A15 PdTi₃ was studied in AM05, where its density of states within about 0.2 eV of the Fermi energy equals 1.377 states/eV per atom.
orthorhombic AlSc₂GaN₄ in No. 47 was studied in PBEsol, where its bulk elastic modulus equals 218 GPa.
LaNiSi2 in R3m (on the lattice of SrNiSi2) was studied in r2SCAN, where its density of states within about 0.2 eV of the Fermi energy equals 0.475 states/eV per atom, its average Fermi velocity equals 4.143 10⁵ m/s, its free-carrier plasma energy averaged over all directions equals 3.632 eV, its intraband plasma frequency ωp (E ∥ ab) equals 3.846 eV, its ωp ∥ c equals 3.161 eV and its orientation-averaged ρλ product equals 18.36 10⁻¹⁶ Ω m².
orthorhombic Al₃PtNbTi in No. 38 was studied in r2SCAN, where its mean atomic volume equals 15.6 Å³ per atom.
monoclinic AlB₃P₃As in No. 6 was studied in HSE06, where its calculated lowest direct band-gap energy E_dir equals 1.276 eV.
When TiCaO3 (Pnma) is measured, the volume is 11.17 Å³/atom (diffraction). Within MACE-MPA-0 (machine-learned potential), rhombohedral TiCaO₃ in No. 148 is found to have a mean atomic volume of 12.4 Å³ per atom.
In experiments on WP2 (C2/m), the volume is 14.60 Å³/atom (diffraction). Within PET-MAD-S 1.6 (machine-learned potential), α-WP₂ is found to have a mean atomic volume of 14.7 Å³ per atom.
Within PBEsol+D3, rhombohedral AlNaSe₂ in No. 166 (remark: without LO-TO splitting) is found to have a highest-frequency Γ mode without LO–TO splitting of 390 cm⁻¹.
trigonal Al₃PAs₂ in No. 156 was studied in GFN1-xTB (tight binding), where its mean atomic volume equals 21.5 Å³ per atom.
Within PET-OMAD-S (machine-learned potential), rhombohedral V₄SiGe₃ in No. 146 is found to have a polycrystalline transverse sound velocity of 3.483 km s⁻¹ and a Debye temperature ΘD from the average sound velocity of 483.6 K.
Within r2SCAN, rhombohedral YLaSiSe in No. 160 is found to have an ab-plane ρ × λ of 78.29 10⁻¹⁶ Ω m² and an out-of-plane (c-axis) ρλ product of 100.1 10⁻¹⁶ Ω m².
TiVAlN in P-6m2 (on the lattice of TiTaAlN) was studied in r2SCAN, where its density of states within about 0.2 eV of the Fermi energy equals 0.693 states/eV per atom.
tetragonal AlZn₂AgTe₄ in No. 121 was studied in PBEsol, where its Debye temperature ΘD from the average sound velocity equals 209.7 K.
In the lab, unstrained MnBaGe (P4/nmm) shows a volume of 26.93 Å³/atom (diffraction). tetragonal MnBaGe in No. 129 ((100) biaxial strain, ε = -2%) was studied in PBEsol (remark: doubtful: this method may have relaxed the cell to another structure than the given one), where its mean atomic volume equals 26.3 Å³ per atom.
monoclinic Ga₂LuYTe₆ in No. 8 was studied in r2SCAN+D3(BJ)-ATM, where its electron effective mass equals 0.28 m_0.
LuCuCd in P63/mmc was studied in PET-MAD-S 1.6 (machine-learned potential), where its enthalpy of formation equals -0.18 eV per atom.